Simulation summary

Crystal & Space group & Case & Method & Remark & Result & lab value \\
\hline
Mg$_{3}$HfPd$_{4}$ & I4/mmm & neutral Hf vacancy defect, supercell size: 32 atoms & r2SCAN & - & average outward displacement of the defect's nearest neighbors -0.035 Å; largest atomic shift in the host crystal 0.087 Å & - \\
PtCu$_{3}$Al & R3m & neutral Cu vacancy defect (next to 3 Al, 6 Cu and 3 Pt), 35-atom cell, chemical potentials of the pure elements & WC & doubtful: it includes the strain energy of another functional's geometry & energy of formation 1.26 eV & - \\
Fr$_{2}$TlAlF$_{6}$ & Fm-3m & Ge dopant on an Al site, 14.3% Ge-doped & r2SCAN & - & net μ$_{spin}$ per cell 1 μ_B; largest local spin magnetic moment μ$_{spin}$ 0.285 μ_B & - \\
L12 Pt3Sn & Pm-3m & (111) surface, 4.6 Å film & HSE06 & - & WF 5.21 eV & - \\
Pd$_{3}$Ni$_{3}$GeSi$_{2}$ & P31m & Co dopant on a Si site, 1 in every 6 substituted & r2SCAN & - & density of states within about 0.4 eV of the Fermi energy 0.354 states/eV per atom; spin polarisation near the Fermi level -12.47 %; net μ$_{spin}$ per cell 3.29 μ_B; largest local spin magnetic moment μ$_{spin}$ 2.219 μ_B & - \\
Au4Zn3In & P4/mmm & neutral Zn vacancy (site 2 of 3), 32-atom cell & r2SCAN & - & average outward displacement of the defect's nearest neighbors -0.104 Å; largest atomic shift in the host crystal 0.108 Å & - \\
(11-20) Ir$_{2}$CoPt surface & R3m & 8.1 Å thick & r2SCAN & doubtful & WF 4.85 eV & - \\
Sn$_{3}$O$_{4}$ (tritin tetraoxide) & P2$_{1}$/c & - & HSE06+D3 & - & calculated largest energy gap near the Fermi level 2.553 eV; calculated E$_{LUMO}$ − E$_{HOMO}$ 2.553 eV & Sn3O4 (P21/c): band gap = 2.46 eV (powder, nanostructure, UV-vis diffuse reflectance) \\